Computed values

bond-order (force field) run on wurtzite CdSe (P63mc), -1.6% biaxial strain in the (0001) plane finished: volume = 27 Å³ per atom; vs experimental value: unstrained CdSe (P63mc): volume = 28.05 Å³/atom (diffraction)
r²SCAN run on Ba₂YNbO₆ (Fm3̄m) finished: volume = 15 Å³ per atom; vs experimental value: volume = 14.99 Å³/atom (diffraction)
PET-OMat-S (machine-learned potential) run on NiW (R3̄m) finished: volume = 14 Å³ per atom
EAM (force field) run on TaW₃ (Ama2) (remark: without LO-TO splitting) finished: highest zone-center phonon = 262 cm⁻¹
GGA-PBEsol run on CuGaOSe (R3m) finished: computed band gap = 0.0 eV
r2SCAN+rVV10 run on H₂MnO₂ (C2/m) finished: volume = 9 Å³ per atom; vs experimental value: H2MnO2 (P-3m1): volume = 8.20 Å³/atom (300 K, diffraction)
GGA-PBEsol run on Si3N2O3 (Cmc21) finished: electron effective mass = 0.59 electron masses
EAM (force field) run on CuCo2Ni (Pmm2), +1.12% shear strain between [100] and [001] finished: energy relative to the unstrained cell = 0.279 meV/atom, shear stress = 0.707 GPa
LDA run on Cs2Mg5Sn3 (I4/mmm) finished: volume = 29 Å³ per atom
PBEsol+D3(BJ) run on LiAg2Al (P4/mmm), P4/mmm order with 67% unlike pairs (remark: doubtful) finished: density of states within about 0.4 eV of the Fermi level = 0.238 states/eV per atom
GGA-PBEsol run on YAlO₃ (R3̄c), (0001) biaxial strain, ε = +1% (remark: doubtful) finished: static dielectric constant = 50; vs experimental value: unstrained YAlO3 (phase not stated): static permittivity = 16 (77 K, at 10 GHz)
GGA-PBEsol run on Al4O5 (Cmcm), at 7.5 GPa finished: volume = 10 Å³ per atom
PET-OMAD-S (machine-learned potential) run on V₂WP₃ (P6̄2c) finished: elastic constant C44 = 207.7 GPa, Poisson's ratio (Hill average) = 0.230, longitudinal speed of sound in a polycrystal = 6.925 km/s, transverse speed of sound in a polycrystal = 4.101 km/s, elastic Debye temperature = 569.9 K
LDA run on Co3Sn2S2 (R-3m) finished: density of states within about 0.2 eV of the Fermi level = 0.615 states/eV per atom, spin polarisation near the Fermi level = 16.52 %, largest spin moment on one atom = 0.242 μB; vs experimental value: ordered moment = 0.3 μB (rhombohedral shandite, for Co, earlier transport measurements as cited)
GGA-PBE run on MgCu₂O₄ (I4₁/a) finished: volume = 10 Å³ per atom
LDA run on CrMnB₈ (P2/m) finished: computed band gap = 0.0 eV